compound  space group  theory  remark  average volume per atom [Å³ per atom]  experimental value
RbLiSnBr5Cl  P1  DFT (r2SCAN)  -  34.5  -
yttrium sesquiselenide  #15  SevenNet-0+D3(BJ) (machine-learned potential)  -  27.8  -
ordered Mo<sub>0.5</sub>W<sub>0.5</sub>Rh<sub>2</sub>  #2  DFT-PBEsol  -  14.0  -
Zn<sub>12</sub>SiGe<sub>5</sub>O<sub>24</sub>  #1  DFT-PBEsol  -  13.2  -
Sc2BiTe  C2/m  PET-MAD-S 1.6 (machine-learned potential)  -  26.3  -
Pt<sub>2</sub>NiCu<sub>9</sub>  #164  DFT (r2SCAN)  -  12.1  -
CoAu3Al6  P3m1  MACE-MPA-0 (machine-learned potential)  -  16.5  -
V2Mn3Al  P4/mmm  DFT-PBEsol  -  11.7  -
Y<sub>6</sub>NiBr<sub>10</sub>  #2  hybrid DFT (HSE06)  -  32.2  -
L12 scandium trialuminide  #221  DFT-PBEsol  -  16.8  -
CdZn<sub>2</sub>S<sub>3</sub>  #44  r²SCAN+D4  -  21.1  -
La<sub>4</sub>PtNi<sub>3</sub>  #25  HISS  doubtful: it relaxed to a cell whose proportions differ from the given one's by over 8%  23.7  -
Mo8IrRuPt4Ni2  Imm2  optPBE-vdW  -  15.0  -
CaTlSCl  #160  optB88-vdW  -  28.3  -
ordered Si<sub>0.5</sub>Sn<sub>0.5</sub>  #199  PET-MAD-S 1.6 (machine-learned potential)  -  24.4  -
Y<sub>6</sub>P<sub>2</sub>Sb<sub>3</sub>As  #8  DFT-PBEsol  -  25.4  -
Cd3Zn3S2TeSe3  Pm  DFT (r2SCAN)  -  25.4  -
ordered CdSe<sub>0.125</sub>S<sub>0.125</sub>Te<sub>0.75</sub>  #6  PET-OMAD-S (machine-learned potential)  -  32.2  -
zircon-type thulium vanadate  -  PET-OMat-S (machine-learned potential)  -  13.3  volume = 12.66 Å³/atom (diffraction)
TaPt<sub>2</sub>SSe<sub>5</sub>  #8  r²SCAN+D3(BJ)  -  21.9  -
Hf<sub>2</sub>MnFe<sub>3</sub>  #166  DFT-PBEsol  -  13.6  -
Sn<sub>7</sub>C  #215  r²SCAN-L  -  30.1  -
VIr<sub>2</sub>Se<sub>6</sub>  #12  DFT-PBEsol  -  19.1  -
HgInPS  #8  DFT-PBEsol  -  25.4  -